Computed values

compound & symmetry & case & method & volume per atom [Å3/atom] & expt. \\
\hline
Sc3InS6 & C2/c & - & r2SCAN meta-GGA & 21.9 & - \\
I16 In1 O80 Pr15 & C2 & - & r2SCAN meta-GGA & 14.7 & - \\
ordered PbZr$_{0.4}$Ti$_{0.6}$O$_{3}$ & Pmm2 & - & r2SCAN+U & 13.7 & - \\
Cu2 Ge1 Mg1 Se4 & I$\bar{4}$ & - & r2SCAN+rVV10 & 22.3 & - \\
Mn12 Nd1 & I$\bar{4}$m2 & - & r2SCAN meta-GGA & 16.5 & Mn12 Nd1 (I4/mmm): volume = 13.87 Å³/atom (diffraction) \\
CdGa2Te3 & P1 & no spin & r2SCAN+rVV10 & 32.9 & - \\
Mg1 N5 Ti4 & Immm & - & r2SCAN+rVV10 & 9.5 & - \\
Al8 Co1 Y2 & P4/mmm & - & r2SCAN meta-GGA & 17.8 & - \\